Simulation summary

Task: estimate the DFT-r2SCAN result for zinc-blende ZnO (temperature: 300).
Answer: lattice contribution to the c-axis thermal conductivity at 300 K from Boltzmann transport theory at the r2SCAN level 53.15 W m⁻¹ K⁻¹ and r2SCAN isotope effect P = (κ_pure − κ_nat)/κ_nat on the lattice thermal conductivity at 300 K 12.4 %
When ZnO (P63mc) is measured, the thermal conductivity is 54 W/(m K) (single crystal, along c, 300 K).

Task: estimate the perturbation theory (r²SCAN+U) result for Cu3CsO2 (P-3m1, no. 164) (temperature: 600, bands: hse06, carriers: holes, doping: 19).
Answer: optical dielectric constant (AMSET input) 4.0

Task: estimate the r²SCAN+rVV10 result for In2BeS4 (Fd-3m, no. 227).
Answer: compression modulus 85 GPa

Q: What does DFT-r2SCAN give for YWB4 (Pbam)?
A: The compression modulus is 229 GPa.

Q: What does DFT-HSE06 give for ReK2N3 (Cmcm, no. 63)?
A: The theoretical smallest valence-to-conduction band separation at the same k-point is 1.51 eV.

Q: What does DFT-r2SCAN give for Ti6Bi7YO24 (P1, no. 1)?
A: The shear elastic modulus is 55 GPa and the Young's modulus of elasticity is 138 GPa.

Q: What does LDA against the same structure relaxed again give for ordered Hf0.5Zr0.5N (R-3m, no. 166) (compare: structure)?
A: The LDA energy relative to the lower-energy structure reported for its trial is 25 meV atom⁻¹.

Task: estimate the DFT-r2SCAN result for orthorhombic perovskite MnCaO3.
Answer: compression modulus 199 GPa
Measurements on it find a bulk modulus of 195 GPa (orthorhombic perovskite, 300 K, synchrotron powder XRD in diamond anvil cell).

Q: What does DFT-r2SCAN give for GaRbCs2OS2 (P21/c, no. 14)?
A: The r2SCAN high-frequency relative permittivity is 3.31.

Q: What does r²SCAN+U give for CrPdF6 (P-1, no. 2)?
A: The formation enthalpy is -2.2 eV per atom.

Task: estimate the DFT-r2SCAN result for Ti4Be5Si3 (Pm).
Answer: mass per unit volume 3.70 g/cc, energy above the convex hull of competing phases 33 meV atom⁻¹, cohesive energy (E_coh) 4.81 eV per atom and electronic density of states at the Fermi level N(E_F) 0.44 per eV per atom

Q: What does DFT-r2SCAN give for Sc3Mg3Na3TeSe8 (0 0 1) (Cm, no. 8)?
A: The γ_surf is 0.5 J m-2.